First-principles data

Task: estimate the PBE result for hexagonal ordered NiAs₀.₅Sb₀.₅ [No. 187] (at 4 GPa) (remark: without LO-TO splitting).
Answer: highest phonon wavenumber at q = 0 (without LO–TO splitting) 288 cm^-1

Q: What does HSE06 give for orthorhombic AsB₃PSb [No. 44]?
A: The theoretical lowest direct band-gap energy E_dir is 1.217 eV.

Q: What does PBE give for tetragonal IrRuSi₄ [No. 123] (+2% isotropic strain within the (110) plane)?
A: The average volume per atom is 15.5 A^3/atom.

Task: estimate the ADP (force field) result for hcp Ni [No. 194] (-1.6% isotropic strain within the (11-20) plane) (remark: without LO-TO splitting).
Answer: highest phonon wavenumber at q = 0 (without LO–TO splitting) 337 cm^-1

Task: estimate the PET-MAD-S 1.6 (machine-learned potential) result for monoclinic HfN₂Nb [No. 10].
Answer: energy relative to the C2/m ordering 65.79 meV/atom

Task: estimate the LDA result for monoclinic Al₃As₄Ga₅Sb₄ [No. 8] (+1% uniaxial strain parallel to [100]).
Answer: unit-cell edge length a 28.38 Å, b 4.119 Å, lattice constant c 7.140 Å, crystallographic density D_x 5.012 g/cm^3, nearest-neighbor distance averaged over all atoms 2.500 Å and shortest Sb–neighbor distance in the first coordination shell 2.561 Å

Q: What does HSE06@PBE give for rock-salt CaS [No. 225]?
A: The theoretical band gap is 3.51 eV.
In the lab, CaS (Fm-3m) shows a band gap of 4.4 eV.

Q: What does LDA (VWN) give for trigonal MoS₃SeW [No. 156]?
A: The theoretical band gap is 0.59 eV.

Q: What does PBEsol give for hexagonal ordered Pd₂Ge₀.₅Si₀.₅ [No. 174] ((0001) in-plane biaxial strain of -1.5%, no out-of-plane cell relaxation)?
A: The DOS within ~0.4 eV of E_F is 0.203 states/eV per atom, the ΔE vs. the undeformed cell is 8.902 meV/atom and the average in-plane stress (tensile positive) is -6.801 GPa.

Task: estimate the PBEsol result for NiAs-type BiNi [No. 194] (+0.8% isotropic strain within the (11-20) plane).
Answer: DOS within ~0.2 eV of E_F 0.634 states/eV per atom, ΔE vs. the undeformed cell 1.008 meV/atom and average in-plane stress (tensile positive) 1.109 GPa

Q: What does PBE0@PBE give for a sheet of Mo3S4Te2 (+1.6% uniaxial strain along a shortest lattice vector) (remark: doubtful)?
A: The ionisation energy is 5.40 eV.

Task: estimate the PBE result for Hf2Ti2VN5 [R-3m] (-4.5% uniaxial strain along [11-20]).
Answer: average volume per atom 10.0 A^3/atom

Q: What does PBEsol give for monoclinic Al₇As₆Ga₂P₃ [No. 8] (-3% uniaxial strain parallel to [100])?
A: The directional harmonic mean hole mass ⟨1/m_h*⟩⁻¹ is 0.239 m0, the ΔE vs. the undeformed cell is 7.092 meV/atom and the uniaxial stress (+ tensile, − compressive) is -3.357 GPa.

Q: What does MACE-MPA-0 (machine-learned potential) give for rhombohedral Al₂As₄BiIn₃ [No. 160] (remark: without LO-TO splitting)?
A: The highest phonon wavenumber at q = 0 (without LO–TO splitting) is 330 cm^-1.

Task: estimate the MACE-MPA-0 (machine-learned potential) result for triclinic Na₄O₅Te [No. 2] (+1.2% isotropic strain within the (001) plane).
Answer: average volume per atom 13.2 A^3/atom
In the lab, unstrained Na4O5Te (P-1) shows a volume of 11.88 Å³/atom (diffraction).

Task: estimate the PW91 result for L12 FePd₃ (remark: doubtful).
Answer: DOS within ~0.2 eV of E_F 0.729 states/eV per atom

Q: What does MACE-MPA-0 (machine-learned potential) give for FeCoF2Cl2 [Cmmm]?
A: The average volume per atom is 17.5 A^3/atom.

Q: What does PBE give for orthorhombic ordered ZnSe₀.₅Te₀.₅ [No. 47]?
A: The average volume per atom is 21.6 A^3/atom.

Task: estimate the PET-OMat-S (machine-learned potential) result for trigonal As₃GaIn₂ [No. 156] (lattice fixed to that of In₂GaP₃).
Answer: bulk modulus 87 GPa

Task: estimate the r2SCAN+D3(BJ) result for trigonal SSeSn [No. 164] (-2.4% isotropic strain within the (0001) plane).
Answer: average volume per atom 23.9 A^3/atom

Task: estimate the rev-vdW-DF2 result for trigonal CdGeSb₂Te₅ [No. 156] (-1% isotropic strain within the (0001) plane).
Answer: ΔE vs. the undeformed cell 1.339 meV/atom and average in-plane stress (tensile positive) -0.712 GPa

Task: estimate the PBEsol result for an atomically thin sheet of BaO₄Sn₃ (lattice fixed to that of PbSn₃O₄).
Answer: theoretical lowest direct band-gap energy E_dir 1.834 eV

Q: What does WC give for trigonal AlCu₂InO₄ [No. 164]?
A: The shear modulus (VRH average) is 44.91 GPa, the aggregate Young's modulus Y (VRH) is 122.6 GPa, the second-order elastic constant C11 is 204.1 GPa, the second-order elastic constant C12 is 84.42 GPa and the second-order elastic constant C13 is 107.0 GPa.

Task: estimate the PBEsol result for orthorhombic OsSb₂ [No. 58] (-1% uniaxial strain parallel to [100]).
Answer: directional harmonic mean hole mass ⟨1/m_h*⟩⁻¹ 0.408 m0, ΔE vs. the undeformed cell 1.420 meV/atom and uniaxial stress (+ tensile, − compressive) -2.128 GPa

Task: estimate the PBE result for rhombohedral Ge₂N₄Sn [No. 160] (+2.4% isotropic strain within the (0001) plane).
Answer: ΔE vs. the undeformed cell 16.97 meV/atom and average in-plane stress (tensile positive) 9.802 GPa

Task: estimate the PBEsol result for orthorhombic LaMnSi₂ [No. 63] ((100) in-plane biaxial strain of -3%, no out-of-plane cell relaxation).
Answer: theoretical band gap 0.00 eV

Task: estimate the PBE result for rhombohedral ordered InTe₀.₅S₀.₅ [No. 166] (at 1 GPa).
Answer: dilatation ΔV/V -2.024 %

Task: estimate the PBE result for orthorhombic FeGaSc [No. 38].
Answer: theoretical gap between occupied and unoccupied bands at the sampled k-points (may overestimate the band gap, reported as 0 below 0.1 eV) 0.00 eV

Q: What does PBEsol give for CaBGeN [P4/nmm]?
A: The enthalpy of formation is -0.56 eV/atom.

Task: estimate the PBE result for WC-type AsTa (+1.5% isotropic strain within the (0001) plane).
Answer: unit-cell edge length a 3.468 Å, lattice constant c 3.445 Å, crystallographic density D_x 11.84 g/cm^3, nearest-neighbor distance averaged over all atoms 2.641 Å, shortest Ta–neighbor distance in the first coordination shell 2.641 Å and distance from tantalum to the furthest atom in its first coordination sphere 2.641 Å

Q: What does SevenNet-0 (machine-learned potential) give for hexagonal C₂Hf₃ [No. 194] (at 1.5 GPa)?
A: The average volume per atom is 15.4 A^3/atom.

Q: What does PBE give for tetragonal Ge₂W [No. 139] (strained +1.5% in shear between [100] and [001])?
A: The DOS within ~0.2 eV of E_F is 0.275 states/eV per atom, the mean Fermi velocity ⟨v_F⟩ is 4.657 10⁵ m/s, the ΔE vs. the undeformed cell is 1.460 meV/atom and the shear stress component is 2.053 GPa.